Be$_3$Pd$_2$Rh$_3$ (space group P4/mmm) by DFT-LDA -> atomic volume 11.2 Å³/atom
BaCuP (space group P6$_3$/mmc) by r2SCAN+rVV10 -> atomic volume 23.0 Å³/atom
BiNbO$_5$ (space group Cc) by r2SCAN meta-GGA -> atomic volume 12.8 Å³/atom
theta-Al$_2$O$_3$ by r2SCAN meta-GGA -> atomic volume 9.3 Å³/atom [lab value: volume = 9.37 Å³/atom (diffraction)]
Al$_3$HO$_5$ (space group P$\bar{1}$) by r2SCAN meta-GGA -> atomic volume 8.1 Å³/atom
CaMgO$_4$ (space group C2) by r2SCAN meta-GGA -> atomic volume 10.8 Å³/atom
N$_{30}$Ti$_{29}$ (space group P4/m) by r2SCAN meta-GGA -> atomic volume 9.6 Å³/atom
GaSi$_5$V$_3$ (space group P3$_1$21) by r2SCAN meta-GGA -> atomic volume 12.8 Å³/atom
CaN$_2$Ta (space group Pnma) by r2SCAN meta-GGA -> atomic volume 12.8 Å³/atom
Nb3Ni11TlSb2 (space group P4/mmm) by r2SCAN meta-GGA -> atomic volume 15.1 Å³/atom
Th3ZrNi4 (space group Pmm2) by r2SCAN meta-GGA -> atomic volume 20.1 Å³/atom
Ge$_2$Os (space group Cmce) by r2SCAN+rVV10 -> atomic volume 15.8 Å³/atom
Hg$_3$Mg$_5$ (space group P6$_3$/mcm) by r2SCAN meta-GGA -> atomic volume 21.6 Å³/atom [lab value: volume = 21.90 Å³/atom (diffraction)]
ZnGaAlSiAs4 (space group P-421m) by HSE06 hybrid DFT -> atomic volume 22.3 Å³/atom
CdN$_2$Si (space group Pna2$_1$) by r2SCAN meta-GGA -> atomic volume 11.8 Å³/atom
Ti6Rh3Pd4GeAs6 (space group R3) by r2SCAN meta-GGA -> atomic volume 17.7 Å³/atom
Ge$_3$Sc$_3$Ti$_2$ (space group P6$_3$/mcm) by DFT (PBEsol) -> atomic volume 17.7 Å³/atom
K2Au2TiTe4 (space group I222) by r2SCAN+rVV10 -> atomic volume 31.7 Å³/atom
Ge$_2$LaO$_7$Y (space group Imma) by r2SCAN meta-GGA -> atomic volume 11.7 Å³/atom
InPdSb (space group Cmce) by r2SCAN meta-GGA -> atomic volume 21.9 Å³/atom
C$_7$Sc$_6$Ta$_2$ (space group Fm$\bar{3}$m) by r2SCAN meta-GGA -> atomic volume 12.8 Å³/atom
Ge$_2$Os$_5$Ti$_3$ (space group P4/mbm), NSP calculation by r2SCAN meta-GGA -> atomic volume 15.2 Å³/atom
Rb$_2$Te$_3$Zr (space group P2$_1$/c) by r2SCAN meta-GGA -> atomic volume 39.9 Å³/atom
Ba3Sn(PF6)8 (space group Cm) by HSE06+D3 -> atomic volume 14.4 Å³/atom
Co$_5$Ga$_4$Ge (space group P2$_1$2$_1$2$_1$) by r2SCAN meta-GGA -> atomic volume 12.2 Å³/atom
Ca$_2$CsNaO$_{10}$Re$_2$ (space group P4/nmm) by r2SCAN meta-GGA -> atomic volume 17.9 Å³/atom
Ag$_2$GeHgSSe$_3$ (space group Cm) by HSE06+D3 -> atomic volume 24.5 Å³/atom
GaO$_2$Tl (space group Ima2) by r2SCAN meta-GGA -> atomic volume 15.7 Å³/atom
GeNiO$_3$ (space group R$\bar{3}$) by HSE06 hybrid DFT -> atomic volume 9.6 Å³/atom
stannite-type Cu$_2$SiTe$_4$Zn by r2SCAN meta-GGA -> atomic volume 26.6 Å³/atom
AgBiSe$_2$ (space group Pnma) by r2SCAN+rVV10 -> atomic volume 26.3 Å³/atom [lab value: AgBiSe2 (R-3m): volume = 24.77 Å³/atom (diffraction)]
CaIr$_2$P$_2$ (space group P3$_2$21) by r2SCANh -> atomic volume 17.7 Å³/atom [lab value: volume = 17.74 Å³/atom (diffraction)]